First-principles data

At the DFT-r2SCAN level, IrPS [P213, No. 198] (temperature: 300) shows a lattice thermal conductivity κ_L in the c direction at room temperature from the phonon BTE with the r2SCAN functional of 50.62 W/(m K).

According to DFT-HSE06, TeSeO4 [C2, No. 5] has an average volume per atom of 15.2 Å³/atom. Measurements on TeSeO4 (P1) find a volume of 15.14 Å³/atom (diffraction).

According to G0W0@r2SCAN, aluminum diboride [P6/mmm, No. 191] (start: r²SCAN) has a quasiparticle renormalization factor Z at E_F from G₀W₀ on top of r²SCAN of 0.78, a G0W0/r2SCAN relative band narrowing at E_F of 0.00 % and an occupied band width W_occ (G0W0 starting from r²SCAN) of 16.55 eV.

According to r2SCAN+U, zinc molybdenum oxide (ZnMo2O4) [Imma, No. 74] has a crystallographic density D_x of 6.30 g cm⁻³ and a decomposition energy (negative if stable) of 47 meV atom⁻¹.

At the DFT-r2SCAN level, the Mn-Ni-Al compound MnNiAl2 [Fm-3m, No. 225] (no spin) shows a calculated VBM–CBM gap of 0.00 eV.

At the r2SCAN+U level, copper rhodium oxide (CuRhO2) [R-3m, No. 166] shows an average volume per atom of 10.3 Å³/atom. As measured, it has a volume of 11.71 Å³/atom (diffraction).

According to HSE06 with spin-orbit coupling where it matters, alpha-tin monosulfide [Pnma, No. 62] has a conduction-band effective mass of 0.25 m_e. Experimentally, it has an electron mass of 0.45 m_e (orthorhombic, density-of-states).

According to r2SCAN+rVV10 with independent particles and HSE06's gap, W5Si3Te3Se7S6 [Pm, No. 6] (gap: HSE06, wavelength: 589, thickness: 500) has a variation of the optical absorption onset with polarisation of 1.02 eV, an abs. coeff. (589 nm) of 8.42 per μm, a theoretical maximum solar cell efficiency for a film 500 nm thick of 25.7 % and an IPA optical dielectric constant of 8.27.

At the DFT-r2SCAN level, the Ac-Os compound Ac3Os [P6322, No. 182] shows a crystallographic density D_x of 9.02 g cm⁻³, a decomposition energy (negative if stable) of 20 meV atom⁻¹, a cohesion energy of 4.73 eV/atom and a total density of states (TDOS) at E_F of 0.84 per eV per atom.

According to DFT-r2SCAN, KPb2F5 [P21/c] has a crystallographic density D_x of 6.67 g cm⁻³ and a cohesion energy of 4.01 eV/atom.

At the anisotropic Eliashberg theory in r2SCAN level, Li3BO [R-3m, No. 166] (spin-orbit: if heavy) shows an anisotropic Eliashberg T_c (r2SCAN, with any spin-orbit correction) of 20.8 K.

At the Boltzmann equation in PET-MAD, on a structure that the potential relaxed and DFT didn't level, sodium cuprate(III) [C2/m, No. 12] (temperature: 300, grain: 50) shows an average phonon thermal conductivity at room temperature from Boltzmann transport with an ML potential of 16.89 W/(m K), a κ_L along the highest-κ_L direction (BTE, MLIP, 300 K) of 35.14 W/(m K), a lattice contribution to the thermal conductivity at room temperature, minimized over direction (Boltzmann equation, ML interatomic potential) of 5.76 W/(m K), a MLIP-based Boltzmann-transport lattice thermal conductivity anisotropy (highest/lowest direction) at room temperature of 6.10, a Tr(κ_L)/3 of the isotope-pure crystal at room temperature from the phonon Boltzmann equation with an ML interatomic potential of 17.03 W/(m K) and an avg. phonon linewidth/frequency (300 K, BTE, ML potential) of 2.06 %.

At the r2SCAN+U level, NiGeO3 [R-3, No. 148] (temperature: 300, grain: 20) (remark: without scattering by spins) shows a lattice thermal conductivity along the most conductive direction at room temperature (BTE, r2SCAN+U) of 18.87 W/(m K), an average lattice thermal conductivity of the isotopically pure crystal at room temperature (BTE, r2SCAN+U) of 18.49 W/(m K), an a-axis lattice thermal conductivity κ_lat at room temperature (r2SCAN+U, phonon BTE) of 18.87 W/(m K), a κ_lat,b (300 K, BTE, r²SCAN+U) of 18.87 W/(m K) and a κ_L along c at room temperature (r2SCAN+U, phonon BTE) of 16.44 W/(m K).

At the r2SCAN with the gap of HSE06, with independent particles level, Ge4O3S5 [P2, No. 3] shows a k (film, λ = 193 nm) of 1.01 and a thin-film refractive index (n) at λ = 193 nm of 2.40.

According to DFT-r2SCAN, Be4Si3P2Se3 [P-4m2, No. 115] has an average volume per atom of 17.6 Å³/atom.

At the r2SCAN, from the optical spectrum level, strontium calcium nickel hydride (SrCaNi2H6) [Fm-3m, No. 225] shows a conduction-electron plasma energy of 5.05 eV.

According to PBE0, Si2(CN2)N2 [Aea2, No. 41] has a calculated minimum direct band gap of 6.61 eV and a crystallographic density D_x of 2.23 g cm⁻³.

At the r2SCANh level, PtSbAs [Pca21, No. 29] shows an average volume per atom of 20.2 Å³/atom.

At the DFT-HSE06 level, CdGaSbS [Pmn21, No. 31] shows a calculated minimum direct band gap of 0.96 eV.

According to DFT-PBEsol, the (111) surface of Cu3Pt6SiB3S14 [P2221] (remark: may be polar) has a surface energy γ of 0.87 J/m².

According to DFT-r2SCAN, zinc manganese oxide (ZnMnO3) [R3c, No. 161] has an E_f of -1.81 eV/atom.

At the G0W0@r2SCAN (with r2SCAN's spin-orbit coupling added) level, magnesium niobium oxide (MgNb2O4) [P63/mmc, No. 194] shows a calculated direct QP gap (G₀W₀+SOC) of 2.49 eV and a calculated energy difference between the lowest direct and fundamental quasiparticle gaps (G₀W₀ including spin–orbit coupling) of 0.37 eV.

According to DFT-r2SCAN, a (201)-oriented surface of W-Mo compound WMo [Cmmm, No. 65] has a surface energy γ of 3.70 J/m².

At the DFT-PBEsol level, Cr9C7N2 [P-6m2, No. 187] shows a 300 K nanowire resistivity for a square cross section 8 nm on a side of 12.5 μΩ cm.